Rb2SnSi3O9 (No. 176), evaluated at temperature T = 600 K / r²SCAN / κ_lat 1.5 W/m-K / isotope-pure lattice thermal conductivity (LTC) 1.5 W/m-K / lattice contribution to the thermal conductivity with 100 nm grains 1.4 W/m-K / thermal diffusivity of the lattice 0.60 mm²/s / C_V/V 2.55 MJ/(m³ K) / heat-capacity-weighted anharmonic linewidth (% of frequency) 5.5
Ti(AsO4)F (C2/c), at 600 K / r²SCAN / κ_lat 3.0 W/m-K / isotope-pure lattice thermal conductivity (LTC) 3.0 W/m-K / lattice contribution to the thermal conductivity with 100 nm grains 2.7 W/m-K / thermal diffusivity of the lattice 1.0 mm²/s / C_V/V 2.93 MJ/(m³ K) / heat-capacity-weighted anharmonic linewidth (% of frequency) 5.4
FeV2O6 (No. 12), evaluated at temperature T = 600 K / r²SCAN+U / κ_lat 2.7 W/m-K / isotope-pure lattice thermal conductivity (LTC) 2.7 W/m-K / lattice contribution to the thermal conductivity with 100 nm grains 2.6 W/m-K / thermal diffusivity of the lattice 0.83 mm²/s / C_V/V 3.32 MJ/(m³ K) / heat-capacity-weighted anharmonic linewidth (% of frequency) 7.0
LiVO2 (No. 12), evaluated at temperature T = 300 K / r²SCAN+U / lattice thermal conductivity along the a axis 13 W/m-K / LTC along the b-axis 13 W/m-K / lattice thermal conductivity along the c axis 6.8 W/m-K
BaAs2P (No. 12), evaluated at temperature T = 300 K / r²SCAN+rVV10 / κ_lat 2.3 W/m-K / isotope-pure lattice thermal conductivity (LTC) 2.3 W/m-K / lattice contribution to the thermal conductivity with 100 nm grains 1.6 W/m-K / thermal diffusivity of the lattice 1.6 mm²/s / C_V/V 1.45 MJ/(m³ K) / heat-capacity-weighted anharmonic linewidth (% of frequency) 1.6
Ca3Mg2Cu2P4 (No. 164), evaluated at temperature T = 300 K / r²SCAN / lattice thermal conductivity along the a axis 6.3 W/m-K / LTC along the b-axis 6.3 W/m-K / lattice thermal conductivity along the c axis 3.6 W/m-K
SrAg(SeO3)2 (No. 15), evaluated at temperature T = 300 K / r²SCAN / κ_lat 2.2 W/m-K / isotope-pure lattice thermal conductivity (LTC) 2.2 W/m-K / lattice contribution to the thermal conductivity with 100 nm grains 1.8 W/m-K / thermal diffusivity of the lattice 1.1 mm²/s / C_V/V 2.00 MJ/(m³ K) / heat-capacity-weighted anharmonic linewidth (% of frequency) 3.1
Ag2Cr2SnS6 (No. 12), evaluated at temperature T = 600 K / r²SCAN / lattice thermal conductivity along the a axis 2.3 W/m-K / LTC along the b-axis 2.2 W/m-K / lattice thermal conductivity along the c axis 3.0 W/m-K
GaCrSbO6 (No. 102), evaluated at temperature T = 300 K / r²SCAN+U / lattice thermal conductivity along the a axis 16 W/m-K / LTC along the b-axis 16 W/m-K / lattice thermal conductivity along the c axis 16 W/m-K
CuCoCrO4 (P4122), at 600 K / r²SCAN+U / lattice thermal conductivity along the a axis 3.6 W/m-K / LTC along the b-axis 3.6 W/m-K / lattice thermal conductivity along the c axis 3.4 W/m-K
perovskite DyGaO3, evaluated at temperature T = 300 K / r²SCAN / lattice thermal conductivity along the a axis 6.6 W/m-K / LTC along the b-axis 7.3 W/m-K / lattice thermal conductivity along the c axis 7.4 W/m-K
CaZn2P2 (No. 164), evaluated at temperature T = 300 K / r²SCAN / lattice thermal conductivity along the a axis 7.1 W/m-K / LTC along the b-axis 7.1 W/m-K / lattice thermal conductivity along the c axis 4.8 W/m-K; vs experiment: thermal conductivity 3.3 W/(m K) (295 K, experimental lattice thermal conductivity)
Ca3Al3TaSi2O14 (P321), at 300 K / r²SCAN / lattice thermal conductivity along the a axis 1.6 W/m-K / LTC along the b-axis 1.6 W/m-K / lattice thermal conductivity along the c axis 2.0 W/m-K
CaFe2O4-type BaDy2O4, evaluated at temperature T = 600 K / r²SCAN / lattice thermal conductivity along the a axis 2.3 W/m-K / LTC along the b-axis 4.5 W/m-K / lattice thermal conductivity along the c axis 2.1 W/m-K
BaSi7P10 (No. 1), evaluated at temperature T = 600 K / r²SCAN / lattice thermal conductivity along the a axis 2.5 W/m-K / LTC along the b-axis 2.2 W/m-K / lattice thermal conductivity along the c axis 2.2 W/m-K
Ca2PN3 (No. 64), evaluated at temperature T = 300 K / r²SCAN / κ_lat 7.4 W/m-K / isotope-pure lattice thermal conductivity (LTC) 7.4 W/m-K / lattice contribution to the thermal conductivity with 100 nm grains 5.2 W/m-K / thermal diffusivity of the lattice 3.2 mm²/s / C_V/V 2.31 MJ/(m³ K) / heat-capacity-weighted anharmonic linewidth (% of frequency) 1.4
BeGeAsP (No. 24), evaluated at temperature T = 600 K / r²SCAN / lattice thermal conductivity along the a axis 21 W/m-K / LTC along the b-axis 21 W/m-K / lattice thermal conductivity along the c axis 20 W/m-K
doubly ordered perovskite NaHoNiWO6, evaluated at temperature T = 300 K / r²SCAN+U / κ_lat 4.3 W/m-K / isotope-pure lattice thermal conductivity (LTC) 4.3 W/m-K / lattice contribution to the thermal conductivity with 100 nm grains 2.7 W/m-K / thermal diffusivity of the lattice 1.5 mm²/s / C_V/V 2.86 MJ/(m³ K) / heat-capacity-weighted anharmonic linewidth (% of frequency) 2.4
NbNiGa (No. 216), evaluated at temperature T = 300 K / r²SCAN / κ_lat 29 W/m-K / isotope-pure lattice thermal conductivity (LTC) 31 W/m-K / lattice contribution to the thermal conductivity with 100 nm grains 17 W/m-K / thermal diffusivity of the lattice 12 mm²/s / C_V/V 2.45 MJ/(m³ K) / heat-capacity-weighted anharmonic linewidth (% of frequency) 0.47
Zn2V3O8 (No. 12), evaluated at temperature T = 300 K / r²SCAN+U / lattice thermal conductivity along the a axis 4.1 W/m-K / LTC along the b-axis 4.4 W/m-K / lattice thermal conductivity along the c axis 6.3 W/m-K
BaSrHfZrO6 (P21), at 300 K / r²SCAN / κ_lat 2.0 W/m-K / isotope-pure lattice thermal conductivity (LTC) 2.0 W/m-K / lattice contribution to the thermal conductivity with 100 nm grains 1.9 W/m-K / thermal diffusivity of the lattice 0.83 mm²/s / C_V/V 2.41 MJ/(m³ K) / heat-capacity-weighted anharmonic linewidth (% of frequency) 4.9
Tl3PS4 (Pnma), at 300 K / r²SCAN+rVV10 / lattice thermal conductivity along the a axis 0.32 W/m-K / LTC along the b-axis 0.30 W/m-K / lattice thermal conductivity along the c axis 0.29 W/m-K
Cu4NiSi2S7 (No. 1), evaluated at temperature T = 300 K / r²SCAN / κ_lat 5.2 W/m-K / isotope-pure lattice thermal conductivity (LTC) 5.2 W/m-K / lattice contribution to the thermal conductivity with 100 nm grains 2.2 W/m-K / thermal diffusivity of the lattice 2.5 mm²/s / C_V/V 2.08 MJ/(m³ K) / heat-capacity-weighted anharmonic linewidth (% of frequency) 2.6
AlTaO4 (No. 88), evaluated at temperature T = 300 K / r²SCAN / κ_lat 8.7 W/m-K / isotope-pure lattice thermal conductivity (LTC) 8.7 W/m-K / lattice contribution to the thermal conductivity with 100 nm grains 6.0 W/m-K / thermal diffusivity of the lattice 2.9 mm²/s / C_V/V 2.95 MJ/(m³ K) / heat-capacity-weighted anharmonic linewidth (% of frequency) 1.8; vs experiment: AlTaO4 (C2/m): thermal conductivity 3.9 W/(m K) (polycrystal, 94.5% dense, 298 K, laser flash with DSC heat capacity)
Ba2Sn3S8 (C2/m), at 300 K / r²SCAN+rVV10 / lattice thermal conductivity along the a axis 2.1 W/m-K / LTC along the b-axis 1.9 W/m-K / lattice thermal conductivity along the c axis 2.9 W/m-K
MgAl2Te4 (No. 82), evaluated at temperature T = 600 K / r²SCAN+rVV10 / κ_lat 2.4 W/m-K / isotope-pure lattice thermal conductivity (LTC) 2.4 W/m-K / lattice contribution to the thermal conductivity with 100 nm grains 1.7 W/m-K / thermal diffusivity of the lattice 1.9 mm²/s / C_V/V 1.26 MJ/(m³ K) / heat-capacity-weighted anharmonic linewidth (% of frequency) 2.0
protoenstatite (MgSiO3), evaluated at temperature T = 600 K / r²SCAN / κ_lat 3.1 W/m-K / isotope-pure lattice thermal conductivity (LTC) 3.2 W/m-K / lattice contribution to the thermal conductivity with 100 nm grains 3.0 W/m-K / thermal diffusivity of the lattice 0.94 mm²/s / C_V/V 3.35 MJ/(m³ K) / heat-capacity-weighted anharmonic linewidth (% of frequency) 3.5
FeGeMoO6 (P42nm), at 300 K / r²SCAN+U / κ_lat 14 W/m-K / isotope-pure lattice thermal conductivity (LTC) 14 W/m-K / lattice contribution to the thermal conductivity with 100 nm grains 8.6 W/m-K / thermal diffusivity of the lattice 4.8 mm²/s / C_V/V 2.93 MJ/(m³ K) / heat-capacity-weighted anharmonic linewidth (% of frequency) 1.7
RbAuBr4 (No. 14), evaluated at temperature T = 300 K / r²SCAN+rVV10 / κ_lat 0.29 W/m-K / isotope-pure lattice thermal conductivity (LTC) 0.29 W/m-K / lattice contribution to the thermal conductivity with 100 nm grains 0.27 W/m-K / thermal diffusivity of the lattice 0.24 mm²/s / C_V/V 1.24 MJ/(m³ K) / heat-capacity-weighted anharmonic linewidth (% of frequency) 7.8
La3CuSiS7 (No. 173), evaluated at temperature T = 600 K / r²SCAN / lattice thermal conductivity along the a axis 1.2 W/m-K / LTC along the b-axis 1.2 W/m-K / lattice thermal conductivity along the c axis 1.7 W/m-K
Cu2CdSiSeS3 (No. 8), evaluated at temperature T = 300 K / r²SCAN / κ_lat 3.9 W/m-K / isotope-pure lattice thermal conductivity (LTC) 3.9 W/m-K / lattice contribution to the thermal conductivity with 100 nm grains 1.7 W/m-K / thermal diffusivity of the lattice 2.1 mm²/s / C_V/V 1.87 MJ/(m³ K) / heat-capacity-weighted anharmonic linewidth (% of frequency) 3.2
CaY2Si2S8 (Cc), at 300 K / r²SCAN / lattice thermal conductivity along the a axis 0.54 W/m-K / LTC along the b-axis 0.54 W/m-K / lattice thermal conductivity along the c axis 0.70 W/m-K